First-principles data

With PBE+D3(BJ), we obtain for a two-dimensional structure of monoclinic WTeSe in C2/m (2L) an ionisation energy of 4.71 eV.
Calculations on the (100) facet of tetragonal PbZnCu2S4 in I-4 (slab thickness = 13.9 Å) with GGA-PBE yield a mean nearest-neighbor separation of 2.311 Å, a slab thickness between the outermost nuclei of 13.71 Å and a smallest interatomic separation of 2.183 Å.
With DFT-LDA, we obtain for a neutral As vacancy in CuAu-ordered GaAlAs2 (32-atom supercell, referenced to the pure elements) (remark: doubtful: it includes the strain energy of another functional's geometry) an E_form of 4.01 eV.
Calculations on Li3Ag in Pm-3m with PET-MAD-S 1.6 (machine-learned potential) (remark: doubtful: the cell and its end members may not have kept one structure) yield an enthalpy of mixing ΔH_mix with respect to pure Fm-3m lithium and Fm-3m silver of -94.07 meV/atom.
With GGA-PBE, we obtain for Ta substituting for Ti in TiCoPt2Al2 in Amm2 (1 in 6) a lattice parameter along the a axis of 3.974 Å, a length of lattice vector b of 3.884 Å, a lattice constant c of 11.17 Å, an average bond length at the dopant site (12 nearest neighbors) of 2.788 Å and a ΔV/V (per-atom volumes) of 0.541 %.
Calculations on the (001) facet of rutile-type zirconium dioxide (slab thickness = 8.1 Å) with GGA-PBE (remark: doubtful: it includes the strain energy of another functional's geometry) yield a γ_surf of 1.78 J/m2. Experimentally, ZrO2 (amorphous) has a mean surface energy of 0.5 J/m² (surface in air, drop solution calorimetry).
Calculations on rhombohedral Zn2Cd2MgTe5 in R3m with DFT-LDA yield an electron band mass of 0.07 m0.
With GGA-PBEsol, we obtain for N on the C site (next to 3 Si and 1 Ta) in rhombohedral TaSiC2 in R3m (1 of 14 replaced) a substitution energy E_sub of -1.44 eV.
With MACE-MPA-0 (machine-learned potential), we obtain for Ga5N2Sb3 in C2 a V/N of 21.0 A^3/atom.
With PET-OMat-S (machine-learned potential), we obtain for KN3 in C2/m a V/N of 21.3 A^3/atom. When KN3 (I4/mcm) is measured, the volume is 16.62 Å³/atom (diffraction).
With GGA-PBE, we obtain for the (11-20) facet of rhombohedral PbSiGe2 in R3m (slab thickness = 6.2 Å) an electron work function of 4.62 eV.
With PET-OMat-S (machine-learned potential), we obtain for the (001) facet of monoclinic VCr2Te4 in C2/m (slab thickness = 18.4 Å) a γ_surf of 0.79 J/m2.
Calculations on the (110) facet of tungsten (slab thickness = 11.3 Å) with optB88-vdW yield an electron work function of 4.99 eV. In experiments on the (110) surface of W (Im-3m), the work function is 5.25 eV (bcc, (110) face, thermionic emission).
Calculations on a two-dimensional structure of monoclinic Sb2SeTe2 in Pm (layer count 1) with PBE+D3(BJ) yield a formation energy per atom of -0.09 eV atom⁻¹.
With GGA-PBE, we obtain for the (110) facet of CsCl-type cobalt monosilicide (slab thickness = 11.8 Å) an electron work function of 4.83 eV. Measurements on CoSi (P213) find a work function of 4.87 eV (polycrystal).
Calculations on Sb on the As site in CuAu-ordered Ga2PAs (1 of 8 replaced) with r²SCAN yield a lattice parameter along the a axis of 3.949 Å, a lattice constant c of 5.591 Å, an average bond length at the dopant site (4 nearest neighbors) of 2.573 Å and a ΔV/V (per-atom volumes) of 1.581 %.
Calculations on Ga5AlP2NAs3 in Pm with GFN1-xTB (tight binding) yield a G_Hill of 33.50 GPa, a Hill-averaged Young's modulus of 85.91 GPa, a highest Gamma-point phonon wavenumber of the calculated cell of 415.2 cm-1, a Poisson's ratio (Hill) of 0.282, a theoretical Vickers hardness (Hv, empirical model) of 5.058 GPa and a polycrystalline longitudinal sound velocity of 4.992 km/s.
With GGA-PBE, we obtain for the (100) facet of orthorhombic TiHfN in Pmn2_1 (slab thickness = 6.2 Å) an average DOS within approximately ±0.2 eV of the Fermi level of 0.989 states/eV per atom.
With GGA-PBEsol, we obtain for hexagonal NiCeAs in P6_3/mmc (remark: doubtful) an average DOS within approximately ±0.2 eV of the Fermi level of 1.672 states/eV per atom and a degree of spin polarisation around EF of 55.06 %.
Calculations on the (110) facet of tetragonal Pt4Ru in I4/mmm (slab thickness = 5.9 Å) with GGA-PBE yield a γ_surf of 2.11 J/m2.
Calculations on CdSeO3 in Pnma with PBE+D3 (remark: doubtful: it includes the strain energy of another functional's geometry) yield a formation energy per atom of -1.06 eV atom⁻¹. In the lab, CdSeO3 (phase not stated) shows a formation enthalpy of -137.5 kcal/mol (298 K).
With GGA-PBE, we obtain for a neutral native Au interstitial in rhombohedral CuAu6 in R-3m (supercell size: 28 atoms) an average DOS within approximately ±0.4 eV of the Fermi level of 0.289 states/eV per atom.
With GGA-PBEsol, we obtain for monoclinic Ni3PtSi4 in Pm an average DOS within approximately ±0.4 eV of the Fermi level of 0.272 states/eV per atom.
With GGA-PBEsol, we obtain for Ga on the Si site in monoclinic GeSi2O6 in C2 (1 of 8 replaced) a substitution energy E_sub of 5.80 eV.